According to HSE06, BeZn2CdSeTe3 in Pm (at 8 GPa) has a theoretical lowest direct band-gap energy E_dir of 2.021 eV.
At the r2SCAN+rVV10 level, Rh2Au3 in I4/mmm (remark: doubtful: it includes the strain energy of another functional's geometry) shows a formation enthalpy of 0.18 eV atom⁻¹.
According to r2SCAN+D4, InGaP2 in Cm has a formation enthalpy of -0.41 eV atom⁻¹.
According to optB88-vdW, Si11C in P3m1 has a formation enthalpy of 0.17 eV atom⁻¹.
At the PBEsol level, Ta2V3W in R-3m shows a formation enthalpy of -0.15 eV atom⁻¹.
According to r2SCAN, AgSn4 in I4/mmm has a crystal density of 7.667 g/cm³, a mean NN distance of 3.122 angstrom, a unit-cell parameter a of 3.248 angstrom, a c of 23.92 angstrom and an avg. NN distance at the Sn site (12 neighbors) of 3.347 angstrom.
At the SevenNet-l3i5 (machine-learned potential) level, Ti2S3 in Immm shows an average volume per atom of 17.6 A^3/atom.
According to PBEsol, LuZr3In2 in P-3m1 has an average volume per atom of 22.4 A^3/atom.
At the PET-OMat-S (machine-learned potential) level, SrZrN2 in P4/nmm (remark: without LO-TO splitting) shows a highest phonon wavenumber at q = 0 (without LO–TO splitting) of 720 cm^-1.
At the HSE06 level, LaCuS2 in P3m1 (at 3 GPa) shows a theoretical lowest direct band-gap energy E_dir of 2.817 eV.
At the r2SCAN+rVV10 level, Pb2SeBr2 in R-3m shows a formation enthalpy of -1.00 eV atom⁻¹.
According to HSE06, Ni9In2Sb in P-3m1 (remark: doubtful: the cell isn't fully relaxed) has a formation enthalpy of -0.17 eV atom⁻¹.
According to PBEsol, Zn2HfSnO6 in R3 has a formation enthalpy of -2.07 eV atom⁻¹.
At the PET-MAD-S 1.6 (machine-learned potential) level, Hg2Zn3STe4 in R3m shows a minimum optical phonon frequency ω_min at the Γ point (imaginary modes negative) of 18.91 cm^-1.
At the HISS level, LaNi3Cu2 in P6/mmm (+2.4% biaxial strain in the (0001) plane) shows an average volume per atom of 15.1 A^3/atom.
According to PET-OMat-S (machine-learned potential), CoSnCl5F in P1 (at 2 GPa) has an average volume per atom of 21.2 A^3/atom.
According to BEEF-vdW, Sr2SeH2 in P-3m1 has an average volume per atom of 23.3 A^3/atom.
According to optB88-vdW, Sc3Ru2Si in P4/mmm (cell parameters taken from Sc3Ru2Ga) has a density of electronic states g(E) within roughly 0.2 eV on either side of the Fermi level of 0.431 states/eV per atom.
At the PET-MAD-S 1.6+D3(BJ) (machine-learned potential) level, CsCN in Pmmn (remark: without LO-TO splitting) shows a highest phonon wavenumber at q = 0 (without LO–TO splitting) of 2092 cm^-1.
At the LDA (VWN) level, SrLaAuIn in F-43m shows a theoretical band-gap energy of 0.00 eV.
According to HSE06, Pt3Rh in Pm-3m (at 4 GPa) has a theoretical band-gap energy of 0.00 eV.
According to HISS, Sn2GeSi5 in R3m has an average volume per atom of 23.4 A^3/atom.
At the PBEsol level, Hf3MnP4 in P3m1 shows a density of electronic states g(E) within roughly 0.2 eV on either side of the Fermi level of 0.414 states/eV per atom, a Hill-averaged shear modulus GH of 89.01 GPa, a VRH Young's modulus of 226.7 GPa, an elastic stiffness constant C11 of 252.0 GPa, an elastic stiffness constant C12 of 131.4 GPa and an elastic stiffness constant C13 of 115.8 GPa.
At the HSE06 level, AgInSn in Cm shows a density of electronic states g(E) within roughly 0.2 eV on either side of the Fermi level of 0.333 states/eV per atom and an average vF of 12.69 10⁵ m/s.
At the LDA level, Cd3Ir2Ag in P4/mmm shows a minimum optical phonon frequency ω_min at the Γ point (imaginary modes negative) of 82.64 cm^-1.
At the PBEsol level, Ca2Cu2PAs in P-6m2 shows a density of electronic states g(E) within roughly 0.2 eV on either side of the Fermi level of 0.164 states/eV per atom.
According to PBEsol+D3(BJ), TeO3 in P6322 has a theoretical band-gap energy of 0.43 eV. Experiment gives TeO3 (VF3-type rhombohedral (phase I, beta-TeO3), R-3c) a band gap of 3.25 eV (powder).
According to PBEsol, ScTi in P-6m2 (superlattice with 3/3 periodicity) has a magnetization M of 0.13 Bohr magnetons per atom.
At the HSE06 level, Ca4Bi2O in I4/mmm shows a theoretical lowest direct band-gap energy E_dir of 1.792 eV.
According to r2SCAN+SOC, Ta2W2Nb in C2/m has an average volume per atom of 17.0 A^3/atom.
According to HSE06+D3(BJ), BiSbS3 in Pmn21 has a theoretical lowest direct band-gap energy E_dir of 1.925 eV.
At the HSE06+BSE level, BaSiSe3 in C2/m shows a binding energy of the first direct exciton of 0.527 eV and a refractive index n at 589 nm with electron-hole interaction of 2.616.